First-principles data

Calculations on a (10-11)-oriented surface of KSnP (P6_3mc) with r2SCAN+rVV10 (remark: may be polar) yield a surface energy of 0.68 J/m2.

Calculations on Y2O2(SeO3) (Cmc2_1) with r2SCAN+rVV10 yield a crystallographic density D_x of 4.78 g/cm3, an energy relative to competing phases of 16 meV/atom and an E_coh per atom of 6.04 eV atom⁻¹.

Calculations on Te3I (C2/m) with rev-vdW-DF2 yield a magnetic moment of 0.00 μB per atom.

With r2SCAN+rVV10, we obtain for Na4Th3Te8 (R-3m) a crystallographic density D_x of 5.80 g/cm3, an energy relative to competing phases of 68 meV/atom and an E_coh per atom of 4.21 eV atom⁻¹.

Calculations on silver aluminium telluride (I-42d) with r2SCAN+rVV10 yield a magnetic moment of 0.00 μB per atom.

Calculations on Sc2Ru (I4/mcm) with DFT (PBE) yield a crystallographic density D_x of 5.29 g/cm3, an energy relative to competing phases of -7 meV/atom, an E_coh per atom of 5.43 eV atom⁻¹ and a DOS(E_F) of 0.66 per eV per atom.

With DFT (PBE), we obtain for a (110)-oriented surface of ThIr (Pm-3m) a workfunction of 2.95 eV.

With r2SCAN meta-GGA, we obtain for interstitial He in Al6C3N2 (R-3m) a He binding energy (one added atom) of -1.78 eV, a lattice volume expansion due to a single helium interstitial of 3.1 Å^3 and a change in total magnetic moment of the cell on adding one He atom of 0.00 Bohr magnetons.

Calculations on ThNiZnGe2 (I-4m2) with r2SCAN meta-GGA yield a crystallographic density D_x of 9.45 g/cm3, an E_coh per atom of 4.52 eV atom⁻¹ and a DOS(E_F) of 0.267 per eV per atom.

With DFT (PBE), we obtain for CeRh2Si2 (I4/mmm) a maximum magnetic moment on an individual atom of 0.52 Bohr magnetons, a spontaneous magnetization of 0.08 T, a magnitude of the spin polarization at the Fermi level of 37 % and a min(E_non-FM) − E_FM of 6 meV per magnetic atom. As measured, it has an ordered moment of 1.38 μB (for Ce, neutron scattering).

Calculations on NbPS (Immm) with DFT (PBE) yield a V/N of 16.4 Å^3/atom. In the lab, it shows a volume of 16.08 Å³/atom (diffraction).

With r2SCAN meta-GGA, we obtain for zinc silicate (Fddd) an E_f of -2.20 eV atom⁻¹. When Zn2SiO4 (R-3) is measured, the formation enthalpy is -1636.7 kJ/mol (298 K).

With LDA, we obtain for ⅔ F + ⅓ H on diamond (111) at −1% strain (remark: counted from the hydrogen-terminated face) an induced surface stress of -0.801 N/m.

Calculations on B2SeS2 (I4_1md) with HSE06 hybrid DFT yield a computed minimum direct band gap of 3.00 eV.

Calculations on RbInCl2F2 (P4/mmm) with r2SCAN+rVV10 yield a crystallographic density D_x of 3.58 g/cm3, an energy relative to competing phases of 19 meV/atom and an E_coh per atom of 3.70 eV atom⁻¹.

Calculations on a (211)-oriented surface of AuCu3-type YIn3 with DFT (PBE) yield a surface energy of 0.76 J/m2.

With r2SCAN meta-GGA, we obtain for DyRuSi (Pnma) a crystallographic density D_x of 9.12 g/cm3, an energy relative to competing phases of 7 meV/atom and a DOS(E_F) of 0.74 per eV per atom.

Calculations on barium uranate (R-3m) with r2SCAN+rVV10 yield a V/N of 14.8 Å^3/atom.

Calculations on TlInCl6 (C2) with r2SCAN+rVV10 yield an E_f of -1.20 eV atom⁻¹.

Calculations on the (100) surface of TiSnO4 (Cmmm) with r2SCAN+rVV10 yield a depth of the valence band maximum below the vacuum level in semilocal DFT of 7.49 eV and an E_vac − E_CBM (semilocal DFT) of 5.27 eV.

Calculations on TaV (R-3m) with r2SCAN+rVV10 yield a magnetic moment of 0.00 μB per atom.

Calculations on hafnium diphosphide (Pnma) with r2SCAN meta-GGA yield an E_f of -1.01 eV atom⁻¹.

With r2SCAN meta-GGA, we obtain for Lu3ScV4O16 (P-4m2) a crystallographic density D_x of 5.70 g/cm3, an energy relative to competing phases of 6 meV/atom and an E_coh per atom of 6.60 eV atom⁻¹.

With r2SCAN+rVV10, we obtain for a (102)-oriented surface of tungstic oxide (P2_1/c) (against: Si) a depth of the valence band maximum below the vacuum level in semilocal DFT of 9.18 eV and an E_vac − E_CBM (semilocal DFT) of 6.84 eV.

With r2SCAN+U, scaled to measurement, we obtain for cubic perovskite cesium calcium fluoride (Pm-3m) a photoluminescence (PL) emission energy of divalent manganese from r2SCAN with a Hubbard U correction of 2.23 eV.

With r2SCAN meta-GGA, we obtain for ScV2Al20 (Fd-3m) a crystallographic density D_x of 3.10 g/cm3, an energy relative to competing phases of 17 meV/atom, an E_coh per atom of 3.89 eV atom⁻¹ and a DOS(E_F) of 0.33 per eV per atom.

With PBEsol, we obtain for Si: the Si(001) surface with 4 O and 1 H added, structure fc13f3 a relative energy (starting structure = 0) of -6.06 eV.

With r2SCAN meta-GGA, we obtain for CaCo2O4 (Pmmn) a computed energy gap of 1.73 eV.

Calculations on ⅔ CN + ⅓ Cl on the C face of 3C-SiC(111) with DFT (PBEsol) yield a grafting energy E_graft of 0.959 eV per site.

Calculations on CsNiGe (Pnma) with r2SCAN meta-GGA yield a magnetic moment of 0.00 μB per atom.

With r2SCAN meta-GGA, we obtain for HfHg2B (P-3m1) a V/N of 17.5 Å^3/atom.

Calculations on a (331)-oriented surface of fcc yttrium dihydride with DFT (PBE) yield a workfunction of 2.17 eV.